Computed values

When trigonal W3NbSSe7 in P3m1, no. 156 is calculated with GFN1-xTB (tight binding), the cell volume per atom is 18.3 Å³ per atom. We ran DFT-PBEsol on tetragonal Pd9Co2Mg in I4/mmm, no. 139 and found that its cell volume per atom is 14.1 Å³ per atom. When triclinic C14H12N2S4 in P-1, no. 2 (at 4 GPa) is calculated with rVV10, the cell volume per atom is 9.6 Å³ per atom. When C2H6Zn in P21/c (at 4 GPa) is calculated with HSE06+D3, the cell volume per atom is 7.7 Å³ per atom. When rhombohedral Zn6S3Se2Te in R3m, no. 160 is calculated with Stillinger-Weber (force field), the cell volume per atom is 22.5 Å³ per atom. We ran DFT-HSE06 on monoclinic HgCdMg2SeTe3 in Pm, no. 6 and found that its cell volume per atom is 32.7 Å³ per atom. We ran DFT-PBEsol on monoclinic Ni3Pt4Co3Mn2 in P2/m, no. 10 (+4.5% biaxial strain in the (001) plane) and found that its cell volume per atom is 12.7 Å³ per atom. When trigonal Mo4Cr2Nb3 in P-3m1, no. 164 is calculated with r²SCAN-L, the cell volume per atom is 15.5 Å³ per atom. When rhombohedral CdAsP in R3m, no. 160 is calculated with DFT-PBEsol, the cell volume per atom is 20.1 Å³ per atom. We ran DFT-r2SCAN on tetragonal Pt5TiP in P4/mmm, no. 123 (+1% biaxial strain in the (001) plane) and found that its cell volume per atom is 15.4 Å³ per atom. When trigonal NbMo2WSe8 in P3m1, no. 156 is calculated with r²SCAN+D3(BJ), the cell volume per atom is 20.9 Å³ per atom. We ran DFT-r2SCAN on SnCd2S2Se in I4mm and found that its cell volume per atom is 22.5 Å³ per atom. We ran SevenNet-l3i5 (machine-learned potential) on orthorhombic Ag2GeS3 in Cmc2_1, no. 36 (+1.6% biaxial strain in the (100) plane) and found that its cell volume per atom is 23.2 Å³ per atom. When unstrained Ag2GeS3 (Cmc21) is measured, the volume is 22.06 Å³/atom (diffraction). When BaCaZnSe3 in P21/m is calculated with DFT-r2SCAN, the cell volume per atom is 27.7 Å³ per atom. We ran PET-MAD-S 1.6 (machine-learned potential) on rhombohedral MoHfCN in R3m, no. 160 and found that its cell volume per atom is 11.1 Å³ per atom. When trigonal Al3Pt2 in P-3m1, no. 164 (+1.2% uniaxial strain along [0001]) is calculated with PET-OMat-S (machine-learned potential), the cell volume per atom is 16.4 Å³ per atom. When Nb2MnAu9 in P4/mmm is calculated with PET-OMat-S (machine-learned potential), the cell volume per atom is 18.0 Å³ per atom. When tetragonal TcTlCsFCl5 in P4_2mc, no. 105 is calculated with DFT-PBEsol, the cell volume per atom is 25.8 Å³ per atom. When monoclinic C4H3BrN2 in P2_1/c, no. 14 (at 2 GPa) is calculated with PET-OMat-S+D3(BJ) (machine-learned potential), the cell volume per atom is 10.8 Å³ per atom. Experimentally, C4H3BrN2 (P21/c) at ambient pressure has a volume of 12.61 Å³/atom (193 K, diffraction). We ran DFT-PBEsol on tetragonal GaCuDy2 in P4/mmm, no. 123 (remark: not the ground state) and found that its cell volume per atom is 21.0 Å³ per atom. When La2Au6Al in P-3m1 (+1.6% uniaxial strain along [0001]) is calculated with DFT-HSE06, the cell volume per atom is 21.8 Å³ per atom. When rhombohedral NiPbC2O6 in R-3m, no. 166 (at 7.5 GPa) is calculated with MACE-MPA-0 (machine-learned potential), the cell volume per atom is 11.0 Å³ per atom. We ran DFT-PBEsol on tetragonal ZnAg3Y4 in P4/mmm, no. 123 (+2% biaxial strain in the (001) plane) and found that its cell volume per atom is 23.0 Å³ per atom. We ran DFT-r2SCAN on Sc2InS in R-3m (-1.5% uniaxial strain along [1-100]) and found that its cell volume per atom is 20.7 Å³ per atom.